Computed values

| Formula | Symmetry | Case | Theory | Volume [Å³/atom] | experimental value |
|---|---|---|---|---|---|
| C18H12N2S2 | P-1 | - | rVV10 | 10.4 | - |
| cadmium silicon phosphide | I-42d | under biaxial strain of -0.75% in the (001) plane | OFR2 | 20.9 | - |
| antiperovskite Ba3SnO | Pm-3m | -3% biaxial strain in the (001) plane | r²SCAN+SOC | 31.4 | unstrained Ba3SnO (Pm-3m): volume = 32.34 Å³/atom (diffraction) |
| NaTiPO5 | C2/c | - | DFT-r2SCAN | 11.2 | - |
| AgIn5Y6 | Cmmm | +0.8% [001] uniaxial strain | PET-MAD-S 1.6 (machine-learned potential) | 26.2 | - |
| HfPtS6V | Cm | - | rVV10 | 20.2 | - |
| La3AuN3 | P4/mmm | +2.25% uniaxial strain along [100] | SOGGA | 17.9 | - |
| FeNb2S6 | Cm | - | PET-OMat-S+D3(BJ) (machine-learned potential) | 17.4 | - |
| Ge2S3H2 | R-3 | +1.5% biaxial strain in the (0001) plane | rev-vdW-DF2 | 20.8 | - |
| AuNiZr2 | Pmc2_1 | - | MACE-MPA-0 (machine-learned potential) | 18.8 | - |
| AgCdCuSiTe4 | I-4 | under biaxial strain of +1.6% in the (001) plane | PET-OMat-S (machine-learned potential) | 30.7 | - |
| PtS2TaTe2 | P3m1 | - | rev-vdW-DF2 | 22.8 | - |
| AlCl2H19N2Si8 | P2_1 | - | HSE06+D3 | 15.1 | - |
| Ga2Pt4ScTa | P-6m2 | - | DFT-PBEsol | 16.4 | - |
| K2P2Rb2Zn | R-3m | - | DFT-PBEsol | 35.2 | - |
| Fe4CoNi15 | P4/mmm | - | DFT-r2SCAN | 10.8 | - |
| As2OSc2Tl2 | I4/mmm | - | r²SCAN+rVV10 | 22.5 | - |
| STe3WZr | P3m1 | - | rev-vdW-DF2 | 26.2 | - |
| C3Ge4Si5 | Pm | 12 GPa | DFT-PBEsol | 14.3 | - |
| Hg2Mg3SeTe4 | R3m | under biaxial strain of -1% in the (0001) plane | DFT-PBEsol | 32.1 | - |
| AlGaN2 | R-3m | - | DFT-r2SCAN | 8.8 | - |
| BiCoO | R-3m | - | DFT-PBEsol | 15.8 | - |
| HfNi2Si6TiZr2 | Cm | - | DFT-PBEsol | 15.3 | - |
| CdClS2Sb | C2/m | - | MACE-MPA-0 (machine-learned potential) | 25.4 | CdClS2Sb (Pnma): volume = 23.80 Å³/atom (293 K, diffraction) |